Computed values

Within r²SCAN+rVV10, sanguite (potassium copper trichloride) (P2₁/c) is found to have a volume of 23 Å³/atom. In experiments on it, the volume is 24.06 Å³/atom (diffraction).

hexagonal RbHg₂ (P6₃/mmc) (non-spin-polarized) was studied in DFT-r2SCAN, where its volume equals 33 Å³/atom.

tetragonal SrVN₂ (P4/nmm) was studied in DFT-r2SCAN, where its volume equals 14 Å³/atom.

hexagonal Y₃NiAl₃Ge₂ (P-62m) was studied in DFT-PBE, where its volume equals 19 Å³/atom. As measured, Y3NiAl3Ge2 (P-62m) has a volume of 19.31 Å³/atom (diffraction).

VOF (Pmmn) was studied in r²SCAN+rVV10, where its volume equals 11 Å³/atom.

Within optB86b-vdW, AcCl2F (P21/m) is found to have a volume of 24 Å³/atom.

KBS2O8 (P1) was studied in DFT-r2SCAN, where its volume equals 13 Å³/atom.

TaTe2 (P21/m) was studied in r²SCAN+rVV10, where its volume equals 27 Å³/atom. Experimentally, TaTe2 (C2/m) has a volume of 26.32 Å³/atom (diffraction).

Within r²SCAN+U, monoclinic KV₄O₈ (C2/m) is found to have a volume of 11 Å³/atom. Experiment gives KV4O8 (I4/m) a volume of 11.13 Å³/atom (diffraction).

hexagonal KFeP (P6₃/mmc) was studied in DFT-r2SCAN, where its volume equals 24 Å³/atom.

Within r²SCAN+rVV10, perovskite sodium iron trifluoride is found to have a volume of 12 Å³/atom. Experiment gives NaFeF3 (Cmcm) a volume of 11.95 Å³/atom (300 K, diffraction).

SrThF6 (P-6m2) was studied in PBE0, where its volume equals 14 Å³/atom.

Within DFT-r2SCAN, MnFeScO4 (P4122) is found to have a volume of 11 Å³/atom.

Within r²SCAN+rVV10, KC4N3 (R3m) is found to have a volume of 12 Å³/atom.

Within DFT-r2SCAN, monoclinic Sr₂Ca₃N₆ (C2/m) is found to have a volume of 18 Å³/atom.

orthorhombic UVC₂ (Pnma) was studied in DFT-r2SCAN, where its volume equals 12 Å³/atom.

Within r²SCAN+rVV10, orthorhombic RbScF₄ (Cmcm) is found to have a volume of 17 Å³/atom.

trigonal MgZr₂H₆ (P-3m1) was studied in DFT-PBE, where its volume equals 9 Å³/atom.

Within optB86b-vdW, YAH (yttrium orthoaluminate) is found to have a volume of 12 Å³/atom. As measured, it has a volume of 12.34 Å³/atom (diffraction).

Within DFT-r2SCAN, tetragonal EuRe₂Al₄ (I4/mmm) is found to have a volume of 17 Å³/atom.

orthorhombic Fe₃WN₄ (Pmn2₁) was studied in r²SCAN+rVV10, where its volume equals 11 Å³/atom.

trigonal Sr₂CaF₆ (P-3m1) was studied in DFT-r2SCAN, where its volume equals 15 Å³/atom.

tetragonal Ni₂MoO₅ (I4₁/amd) was studied in r²SCAN+U, where its volume equals 13 Å³/atom.

Within DFT-r2SCAN, rhombohedral Li₃OF (R3c) is found to have a volume of 9 Å³/atom.